r2SCAN+SOC predicts that LaNbRu<sub>3</sub>Ta (I4/mmm) has a volume per atom of 18.0 A^3/atom.

HSE gives Nb<sub>2</sub>TaTi (Pmmm) a lowest optical-branch frequency at the BZ center (negative for an imaginary mode) of 62.99 cm⁻¹.

PET-MAD-S 1.6 (machine-learned potential) predicts that GaNbO4 (I-4) has a G<sub>VRH</sub> of 10.77 GPa, a polycrystalline Young's modulus (Hill) of 23.83 GPa, an energy relative to the C2/m phase of 116.3 meV/atom, a ν (Hill average) of 0.107, a longitudinal sound speed in the polycrystalline material of 3.019 km/s and a S-wave velocity of the polycrystalline material of 2.003 km/s.

LDA predicts that FePdRe (P3m1) (constrained to the ReFeNi lattice) has an electronic density of states near the Fermi level (within about 0.2 eV) of 0.895 states/eV per atom and a mean Fermi velocity ⟨v<sub>F</sub>⟩ of 4.104 10⁵ m/s.

MS2 predicts that GaSn (P-6m2) (remark: doubtful) has a mean Fermi velocity ⟨v<sub>F</sub>⟩ of 13.36 10⁵ m/s.

HSE predicts that LiNbOsSi (F-43m) has a volume per atom of 13.6 A^3/atom.

rev-vdW-DF2 gives Ag<sub>2</sub>HfZr (P4mm) a formation energy per atom of -0.13 eV/atom.

When CoGeMn (hexagonal Ni2In-type, P63/mmc) is measured, the ordered moment is 2.4 μB (for Mn, NMR). r²SCAN gives hexagonal CoGeMn (P6<sub>3</sub>/mmc) ([11-20] axis strained by +3%, remaining dimensions unchanged) an electronic density of states near the Fermi level (within about 0.2 eV) of 0.380 states/eV per atom, a spin polarization ratio near the Fermi energy of 2.28 %, a highest spin magnetic moment among all atomic sites of 3.709 μ_B, an elastic strain energy of 9.554 meV/atom and an applied uniaxial stress (σ > 0 for tension) of 7.879 GPa.

Experimentally, AlAs (phase not stated) has a band gap of 2.22 eV (77 K, indirect, excitonic gap, photoluminescence). HSE gives AlAs (P4<sub>2</sub>/mnm) a calculated bandgap energy of 2.07 eV.

HSE gives Cu<sub>2</sub>S<sub>4</sub>SnZn (P-42c) a calculated lowest direct band-gap energy E<sub>dir</sub> of 1.292 eV.

Measurements on Ga3Ru (P42/mnm) find a volume of 17.56 Å³/atom (diffraction). GGA-PBEsol predicts that Ga<sub>3</sub>Ru (P4<sub>2</sub>/mnm) has a volume per atom of 17.4 A^3/atom.

HSE03 predicts that HfTiZn<sub>4</sub> (Pmmm) has an electronic density of states near the Fermi level (within about 0.2 eV) of 0.563 states/eV per atom.

vdW-DF2 gives CaS3 (Aea2) (-1.5% biaxial strain in the (001) plane) an elastic strain energy of 2.079 meV/atom and a half-trace of the in-plane stress tensor (compression negative) of -0.938 GPa.

LDA predicts that Sb<sub>4</sub>Si<sub>3</sub> (P6<sub>3</sub>/m) has a stiffness matrix element C11 of 52.30 GPa, a stiffness matrix element C12 of 24.79 GPa, a stiffness matrix element C13 of 34.85 GPa, a stiffness matrix element C33 of 68.86 GPa and a stiffness matrix element C44 of -5.59 GPa.

PET-OMAD-S (machine-learned potential) gives Zn2Hg2SSeTe2 (Cmm2) an incompressibility of 51 GPa.

PBEsol on HSE06 bands + spin-orbit coupling predicts that HfAuGa (F-43m) (+3% biaxial strain in the (001) plane) has an electron mobility (directional average, 300 K) of 258.9 cm²/Vs, a mean electron mobility in the plane of strain at room temperature of 355.7 cm²/Vs, a mobility of electrons along the normal to the strained plane at room temperature of 65.14 cm²/Vs, a direction-averaged hole drift mobility at room temperature of 176.5 cm²/Vs, an average hole mobility in the strained plane at room temperature of 153.2 cm²/Vs and a component of the hole mobility tensor normal to the strained plane at room temperature of 223.2 cm²/Vs.

PET-OMAD-S (machine-learned potential) gives AsBrCa<sub>3</sub>Cl<sub>2</sub> (P4/mmm) a lowest optical-branch frequency at the BZ center (negative for an imaginary mode) of 28.46 cm⁻¹.

GGA-PBEsol predicts that AsCu<sub>6</sub>N (Fm-3m) has a formation energy per atom of 0.45 eV/atom.

PET-OMat-S (machine-learned potential) predicts that AgGaTe2 (I-42d) (+3% biaxial strain in the (110) plane, other dimensions held) has an elastic strain energy of 15.23 meV/atom and a half-trace of the in-plane stress tensor (compression negative) of 2.382 GPa.

HSE gives Al<sub>3</sub>As<sub>5</sub>In<sub>2</sub> (I-4m2) (at p = 2 GPa) a calculated lowest direct band-gap energy E<sub>dir</sub> of 1.873 eV.

r²SCAN predicts that hexagonal PZr (P6<sub>3</sub>/mmc) has a ρ<sub>ph</sub>(300 K) in the ab plane of 25.10 μΩ-cm, an e-ph resistivity at room temperature (I ∥ c) of 43.47 μΩ-cm, an electron-phonon coupling parameter of 0.253 and an electron mean free path at room temperature of 9.091 nm.

GGA-PBEsol predicts that AsGa<sub>2</sub>In<sub>2</sub>P<sub>3</sub> (P3m1) (remark: without LO-TO splitting) has a highest phonon wavenumber at q = 0 (without LO–TO splitting) of 357 cm⁻¹.

r²SCAN predicts that β-PtO2 (Pnnm) has a lowest optical-branch frequency at the BZ center (negative for an imaginary mode) of 175.9 cm⁻¹.

PET-OMat-S (machine-learned potential) gives In<sub>2</sub>LaS<sub>6</sub>Y (Pmn2<sub>1</sub>) a formation energy per atom of -1.32 eV/atom.

evGW0@r2SCAN gives AsBaMg<sub>2</sub>P (P3m1) a calculated bandgap energy of 1.94 eV.

WC gives BrClNa<sub>2</sub> (Cmmm) (remark: doubtful: it includes the strain energy of another functional's geometry) a mixing enthalpy with respect to P42/mnm NaBr and P42/mnm NaCl of 1.271 meV/atom.

MACE-MPA-0 (machine-learned potential) gives B2 MnPd (sheared by +3.6% between the [110] and [001] axes) (remark: not the ground state; without LO-TO splitting) a highest phonon wavenumber at q = 0 (without LO–TO splitting) of 202 cm⁻¹.

SevenNet-l3i5 (machine-learned potential) gives Mg3Zn2Se5 (I-4m2) a volume per atom of 25.7 A^3/atom.

r²SCAN gives Mg<sub>3</sub>Pd<sub>6</sub>Sc<sub>2</sub>Zr (Immm) a crystallographic density D<sub>x</sub> of 7.255 g/cm3, a mean distance to the closest neighbouring atom of 2.800 Å, an a-axis length of 4.583 Å, a b lattice parameter of 6.497 Å, a lattice parameter c of 13.72 Å and a ⟨d<sub>NN</sub>⟩ (Sc site, 8-fold coordination) of 2.811 Å.

PET-OMAD-S+D3(BJ) (machine-learned potential) gives GeHfO3 (R3m) a volume per atom of 13.6 A^3/atom.

DD-r2SCANH predicts that Be6S5O (P31m) (-0.8% biaxial strain in the (0001) plane) has a calculated lowest direct band-gap energy E<sub>dir</sub> of 5.315 eV.

GGA-PBEsol gives GaLiSSe (I2<sub>1</sub>2<sub>1</sub>2<sub>1</sub>) (+1.5% equibiaxial strain in (001), other strain components zero) (remark: without LO-TO splitting) a highest phonon wavenumber at q = 0 (without LO–TO splitting) of 340 cm⁻¹.